Calculated properties

SrRhTeO6 [P312]
functional: r²SCAN
phonon contribution to the Helmholtz free energy (T = 50 K): 69 meV/atom
phonon contribution to the Helmholtz free energy (T = 100 K): 68 meV/atom
phonon contribution to the Helmholtz free energy (T = 200 K): 58 meV/atom
phonon contribution to the Helmholtz free energy (T = 298 K): 42 meV/atom
phonon contribution to the Helmholtz free energy (T = 600 K): -43 meV/atom
phonon contribution to the Helmholtz free energy (T = 1000 K): -211 meV/atom

Sr3SbN [P63/mmc, hexagonal], T = 300 K
functional: r²SCAN+rVV10
κph ∥ a: 1.4 W m-1 K-1
b-direction phonon thermal conductivity kph: 1.4 W m-1 K-1
lattice thermal conductivity κl in the c direction: 5.6 W m-1 K-1

zinc chloride [Pna21, orthorhombic]
functional: r²SCAN+rVV10 and r²SCAN
stiffness coefficient c11: 32.7 GPa
stiffness coefficient c12: 13.2 GPa
stiffness coefficient c13: 7.2 GPa
stiffness coefficient c22: 20.4 GPa
stiffness coefficient c23: 7.6 GPa
stiffness coefficient c33: 37.1 GPa

tellurium trioxide [C2/m, monoclinic], T = 300 K
functional: r²SCAN+rVV10
κL ∥ a (within one 100 nm grain): 23 W m-1 K-1
b-axis κph within one 100 nm crystallite: 22 W m-1 K-1
intragrain lattice thermal conductivity along c for a grain size of 100 nm: 4.4 W m-1 K-1

Na2(H2SeO3)(SeO4)·H2O [Cmc21, orthorhombic]
functional: r²SCAN
maximum electronic contribution to the Pockels coefficient: 0.58 pm/V

monoclinic technetium dioxide, T = 600 K
functional: r²SCAN
cubic anharmonic force as a percentage of the harmonic force at classical thermal displacements: 19
100 × τ_4ph⁻¹/τ_total⁻¹ for heat-carrying modes: 5
percentage of lattice thermal conductivity from wave-like tunnelling: 4

h-boron nitride [P63/mmc, hexagonal], T = 300 K
functional: r²SCAN+rVV10
κph ∥ a: 350 W m-1 K-1
b-direction phonon thermal conductivity kph: 350 W m-1 K-1
lattice thermal conductivity κl in the c direction: 7.6 W m-1 K-1
expt.: thermal conductivity = 400 W/(m K) (hexagonal, in the basal plane, 298 K, bulk, approximate), thermal conductivity = 1.7 W/(m K) (hexagonal, polycrystal, along c, 298 K, pyrolytic BN, textured)

Sc4Ge2O [I4/mmm, tetragonal]
functional: r²SCAN
phonon contribution to the Helmholtz free energy (T = 50 K): 39 meV/atom
phonon contribution to the Helmholtz free energy (T = 100 K): 36 meV/atom
phonon contribution to the Helmholtz free energy (T = 200 K): 20 meV/atom
phonon contribution to the Helmholtz free energy (T = 298 K): -6 meV/atom
phonon contribution to the Helmholtz free energy (T = 600 K): -128 meV/atom
phonon contribution to the Helmholtz free energy (T = 1000 K): -347 meV/atom

CaSn(BO3)2 [R-3], Ca 2p core level, reference: calcium, in space group 225
functional: r²SCAN
binding energy relative to the valence band maximum: 344.28 eV
core-level shift: -1.92 eV
initial-state shift: -5.05 eV
final-state contribution to the CLS: 3.13 eV

CuInSnS4 thiospinel [Imma, orthorhombic], positive charge carriers (holes)
functional: HSE06 + spin-orbit coupling
thermopower S with 1e+18 carriers/cm³ at 600 K: 772 μV/K
thermopower S with 1e+19 carriers/cm³ at 600 K: 574 μV/K
thermopower S with 1e+20 carriers/cm³ at 600 K: 376 μV/K
thermopower S with 1e+21 carriers/cm³ at 600 K: 179 μV/K

tungsten trioxide [P-421m, tetragonal], positive charge carriers (holes)
functional: HSE06 + spin-orbit coupling
maximum power factor divided by relaxation time at 300 K: 16 ×10¹⁰ W/(m K² s)
maximum power factor divided by relaxation time at 600 K: 40 ×10¹⁰ W/(m K² s)
maximum power factor divided by relaxation time at 900 K: 72 ×10¹⁰ W/(m K² s)

Nb3Sb2Te5 [I-43m, cubic]
functional: r²SCAN
mean energy of the longitudinal polar phonons: 22 meV

Cs2MnSnTe4 [Fddd, orthorhombic]
functional: r²SCAN+rVV10 and PBEsol+U
maximum polar LO phonon wavenumber: 209 1/cm

molybdenum diselenide [P-6m2, hexagonal]
functional: HSE06
clamped-ion dielectric permittivity ε(∞): 10.9
refractive index (RI): 3.31
double refraction: 1.660
optical reflectivity at photon energies below Eg: 0.287
electronic part of the polarisability (αel): 12.4 Å³ per formula unit
expt.: MoSe2 (2H, P63/mmc): electronic permittivity = 17.1 (in the basal plane, infrared reflectivity); MoSe2 (P63/mmc): refractive index = 4.22; MoSe2 (layered, uniaxial, P63/mmc): size of the birefringence = 1.44 (at 1550 nm, optically negative, spectroscopic ellipsometry)

orthorhombic silicon diphosphide [Pbam, orthorhombic], mobile electrons
functional: r²SCAN + spin-orbit coupling
thermopower S with 1e+18 carriers/cm³ at 600 K: -650 μV/K
thermopower S with 1e+19 carriers/cm³ at 600 K: -453 μV/K
thermopower S with 1e+20 carriers/cm³ at 600 K: -263 μV/K
thermopower S with 1e+21 carriers/cm³ at 600 K: -104 μV/K

Zn4V2O9 [P21, monoclinic]
functional: r²SCAN
remark: without LO-TO splitting
highest phonon wavenumber at q = 0 (without LO–TO splitting): 971 1/cm

ordered Ba0.5Sr0.5Ga2O4 [Imm2, orthorhombic], T = 300 K
functional: r²SCAN
lattice thermal conductivity: 2.3 W m-1 K-1
lattice thermal conductivity κl in the absence of isotopic disorder: 2.3 W m-1 K-1
lattice thermal conductivity κL for 100 nm grains: 1.8 W m-1 K-1
lattice thermal diffusivity: 1.0 mm²/s
volumetric heat capacity at constant volume: 2.19 MJ/(m³ K)
anharmonic phonon linewidth as a percentage of phonon frequency (weighted by heat capacity): 2.9

LiSr3NbO6 [R-3c, rhombohedral]
functional: r²SCAN
wavenumber ν̃ of the most intense IR line: 182 1/cm
integrated molar absorption coefficient of the strongest IR band: 2206 km/mol
sum of infrared (IR) band intensities: 10155 km/mol
maximum polar LO phonon wavenumber: 686 1/cm

BaPr2CuO5 [P4/mbm, tetragonal]
functional: r²SCAN
Ba RMS displacement per axis at 298 K: 0.091 angstrom
Pr RMS displacement per axis at 298 K: 0.064 angstrom
Cu RMS displacement per axis at 298 K: 0.066 angstrom
O RMS displacement per axis at 298 K: 0.092 angstrom

Ca4SbPO [I4mm, tetragonal]
functional: r²SCAN
dimensionless Fröhlich coupling strength for electrons: 1.05
electron polaron stabilization energy: 36 meV
e⁻ polaron eff. mass: 0.36 m0
Fröhlich polaron coupling constant for holes: 1.36
polaronic binding energy of a hole: 47 meV
polaronic hole mass: 0.65 m0

Sr2Ti6O13 [C2/m, monoclinic], inner-shell 3d5/2 electrons of Sr atoms
functional: r²SCAN+U
binding energy relative to the valence band maximum: 134.89 eV

YAlSe3 [Pm, monoclinic]
functional: r²SCAN+rVV10
phonon cut-off frequency ν_max: 426 1/cm
maximum ωLO(Γ): 426 1/cm
phonon band centre: 176 1/cm
Debye temperature from the mean lattice vibrational frequency: 338 K
largest gap in the vibrational density of states (VDOS): 67 1/cm
zero-point energy correction: 32.8 meV/atom

Ba2BiAlSe5 [Cmc21]
functional: r²SCAN and r²SCAN+rVV10
maximum polar LO phonon wavenumber: 397 1/cm

PbSnTe2 [R-3m, rhombohedral]
functional: HSE06 + spin-orbit coupling
intrinsic Seebeck coefficient along the a axis at 300 K: 11 μV/K
intrinsic Seebeck coefficient along the a axis at 600 K: 20 μV/K
intrinsic Seebeck coefficient along the a axis at 900 K: 28 μV/K
thermopower S (undoped, c direction, 300 K): 9 μV/K
thermopower S (undoped, c direction, 600 K): 24 μV/K
thermopower S (undoped, c direction, 900 K): 36 μV/K